Simulation summary

At the HSE06@PBE level, Se in P3121 (+2.4% biaxial strain in the (0001) plane) shows a theoretical band gap of 1.25 eV. Experimentally, unstrained Se (hexagonal, P3121) has a band gap of 1.77 eV.
At the DFT (PBEsol) level, Ge5SiC2 in R3m, no. 160 (+2% biaxial strain in the (0001) plane) shows a theoretical band gap of 0.00 eV.
According to DFT (PBE), Cd2RbKO3 in R-3m, no. 166 has a volume of 29.9 Å³ per atom.
According to DFT (PBE), fluorite-type CoSi2 in Fm-3m has a density of states within about 0.2 eV of the Fermi level of 0.350 states/eV per atom and a mean Fermi velocity of 7.410 10⁵ m/s.
According to PET-OMat-S (machine-learned potential), CrCoO3 in R3c (remark: not the ground state) has a bulk modulus of 194 GPa.
According to PET-MAD-S 1.6 (machine-learned potential), TiWO4 in Cmmm, no. 65 (+2% uniaxial strain along [010]) has an energy relative to the unstrained cell of 5.646 meV/atom and a uniaxial stress, positive in tension of 8.256 GPa.
At the mBJ level, YIn3Sc4N8 in Pm, no. 6 shows a theoretical smallest direct gap of 1.923 eV.
According to DFT (PBEsol), NiScLaO4 in I4mm, no. 107 (at 2 GPa) has a lattice constant a of 3.663 Å, a lattice constant c of 11.98 Å, a density of 6.335 g/cm³, a mean distance to the nearest neighbour of 1.971 Å, a shortest distance from Sc to its first shell of neighbours of 2.028 Å and a longest distance from Sc to its first shell of neighbours of 2.028 Å.
According to revPBE, AlGaO3 in R32, no. 155 (on the lattice of InAlO3) has an electron effective mass of 0.26 electron masses.
According to PET-OMAD-S (machine-learned potential), Zn4S2SeTe in R3m, no. 160 has an elastic constant C44 of 24.88 GPa.
At the DFT (PBE) level, cubic perovskite TlNiF3 in Pm-3m shows a formation energy of -1.71 eV per atom.
At the DFT-LDA level, Ni3CoSi8 in C2/m, no. 12 (+1% uniaxial strain along [010]) shows a density of states within about 0.4 eV of the Fermi level of 0.203 states/eV per atom.
According to DFT-LDA, 2H-PbI2 has a volume of 39.1 Å³ per atom. As measured, PbI2 (P-3m1) has a volume of 41.79 Å³/atom (diffraction).
According to PET-OMat-S (machine-learned potential), an isolated sheet of Sn2TiS6 (+1.5% biaxial strain in its plane) has an energy relative to the unstrained cell of 4.233 meV/atom and a mean in-plane stress, positive in tension of 1.155 N/m.
According to DFT (PBE), an isolated sheet of PbSeO3 has an ionization energy of 6.28 eV.
At the r2SCAN meta-GGA level, TiAl2SrO6 in R32, no. 155 (at 2.5 GPa) shows a change in volume of -1.408 %.
According to DFT (PBE), an isolated sheet of MoWO6 (+1% biaxial strain in its plane) has a mean distance to the nearest neighbour of 1.817 Å, a height between the outermost atoms of 6.417 Å, a shortest distance from Mo to its first shell of neighbours of 1.675 Å and a longest distance from Mo to its first shell of neighbours of 1.675 Å.
At the DFT-LDA level, MgPbSeTe in P3m1, no. 156 shows a hole mass (harmonic mean over directions) of 0.496 m_e.
At the PET-MAD-S 1.6+D3(BJ) (machine-learned potential) level, In4TeSe2S in P3m1, no. 156 shows a formation energy of -0.62 eV per atom.
According to PET-OMat-S (machine-learned potential), CuAl in Cmmm, no. 65 has a formation energy of -0.05 eV per atom. As measured, CuAl (C2/m) has a formation enthalpy of -9.8 kcal/mol (298 K).
According to r2SCAN meta-GGA, D023-ZrGa3 in I4/mmm has a density of 7.322 g/cm³, a mean distance to the nearest neighbour of 2.796 Å, a lattice constant a of 3.953 Å, a lattice constant c of 17.44 Å and a mean distance from the Ga site to its 12 nearest neighbours of 2.894 Å. Measurements on it find a = 3.965, c = 17.461 Å (tetragonal).
At the DFT (PBE) level, RuCoNi2Si8 in Cm shows a density of states within about 0.4 eV of the Fermi level of 0.290 states/eV per atom.
At the r2SCAN meta-GGA level, Ti2LuLaO6 in I-42m, no. 121 shows a volume of 11.7 Å³ per atom.
According to DFT (PBEsol), alpha-GeTe has a bulk modulus of 44 GPa. As measured, it has a bulk modulus of 35 GPa (synchrotron powder XRD in a diamond anvil cell).
At the rVV10 level, MoSTe in R3m, no. 160 (+2% uniaxial strain along [1-100]) shows a volume of 22.2 Å³ per atom.
According to SevenNet-0 (machine-learned potential), Ni8Ge5Si3 in Pm, no. 6 has a volume of 13.1 Å³ per atom.
According to r2SCAN meta-GGA, Sn2SSe in R-3m, no. 166 (on the lattice of Pb2SSe) has a mean distance to the nearest neighbour of 3.019 Å and a mean distance from the Sn site to its 6 nearest neighbours of 3.038 Å.
At the GLLB-SC level, NbNO in I41md shows a theoretical smallest direct gap of 3.008 eV. Experiment gives NbNO (P21/c) an optical gap of 2.1 eV (at an unstated temperature, on a film).
According to DFT-LDA, LiBO2 in P3m1, no. 156 has a density of 2.893 g/cm³, a mean distance to the nearest neighbour of 1.503 Å, a lattice constant a of 2.624 Å, a lattice constant c of 4.790 Å and a mean distance from the O site to its first shell of neighbours of 1.557 Å. When LiBO2 (phase not stated) is measured, the density is 2.18 g/cm³ (298 K, monoclinic).
At the DFT (PBE) level, kalsilite (AlKSiO4) in P6_3, no. 173 (+2% biaxial strain in the (0001) plane, other dimensions held) shows an energy relative to the unstrained cell of 4.270 meV/atom and a mean in-plane stress, positive in tension of 2.128 GPa.
According to SevenNet-0+D3(BJ) (machine-learned potential), ZnSrNF in P4/nmm, no. 129 has a shear modulus (Hill average) of 29.50 GPa, a Young's modulus (Hill average) of 77.57 GPa, an elastic constant C11 of 126.1 GPa, an elastic constant C12 of 37.86 GPa, an elastic constant C13 of 40.53 GPa and an elastic constant C33 of 139.2 GPa.
At the DFT (PBE) level, rhombohedral Bi in R-3m (+4.5% shear strain between [0001] and [11-20]) shows an energy relative to the unstrained cell of 1.940 meV/atom and a shear stress of 0.427 GPa.